Calculated properties

Cu3Ni, (111) film, with a thickness of about 8 Å; PBEsol; electronic DOS in a window of about ±0.2 eV centered on the Fermi energy: 0.503 states/eV per atom
NbMoSe4 (P-3m1, trigonal); GFN1-xTB (tight binding); electronic DOS in a window of about ±0.4 eV centered on the Fermi energy: 0.532 states/eV per atom
Ge2N2O (Imm2, orthorhombic), (110) surface, 11.8 Å thick layer; PBE; calculated E_g: 1.70 eV
SnSiO4 (C2221, orthorhombic); PBEsol; incompressibility: 10 GPa
SnCa2ZnHf4O12 (Immm, orthorhombic); PBEsol; atomic volume: 12.5 Å^3/atom
Nb3Ga2 (P4/mbm, tetragonal), Ta substituting for Nb (Ta_Nb) (4-fold site), on 1 of 18 sublattice sites; r2SCAN; lattice parameter a: 6.898 Å; lattice parameter c: 3.507 Å; average of the 4 shortest interatomic distances from the doping site: 2.725 Å; volume change per atom: -0.094 %
wurtzite ZnS (P63mc), (10-10) surface, 13.1 Å film; HSE06@PBE; calculated E_g: 3.48 eV; vs experimental value: bulk ZnS (2H, P63mc): band gap 3.91 eV (2 K, gap at Gamma)
Sn3S2Te4, sheet; PET-OMat-S (machine-learned potential); heat of formation: -0.15 eV/atom
HfTiGeSi3 (C2); LDA; electronic DOS in a window of about ±0.2 eV centered on the Fermi energy: 0.352 states/eV per atom
Sb2SeTe2 (Cm, monoclinic); HSEsol; calculated minimum direct band gap: 0.347 eV; vs experimental value: Sb2SeTe2 (alloy, R-3m): band gap 0.24 eV (300 K, infrared transmission)
CoNi3Si8 (Cmmm, orthorhombic), Ag substituting for Ni (Ag_Ni) (site 1 of 2), on 1 of 6 sublattice sites; SevenNet-l3i5 (machine-learned potential); energy of substitution: 3.18 eV
MgZnCl4 (C2/m, monoclinic); PET-MAD-S 1.6 (machine-learned potential) (remark: doubtful: it includes the strain energy of another functional's geometry); heat of formation: -1.76 eV/atom
Ta2Se (P4/nmm, tetragonal); r2SCAN+rVV10; electronic DOS in a window of about ±0.4 eV centered on the Fermi energy: 0.513 states/eV per atom
ZnCd3O4 (P-43m, cubic); r2SCAN; heat of formation: -1.28 eV/atom
hexagonal CdTe (P63mc, hexagonal), (11-20) surface, 4.6 Å thick layer; revPBE+D3(BJ); calculated E_g: 2.63 eV; vs experimental value: CdTe (P63mc): band gap 1.47 eV (film, UV-Vis absorption)
RhMnS4 (P21/c, monoclinic); PET-OMat-S (machine-learned potential); incompressibility: 157 GPa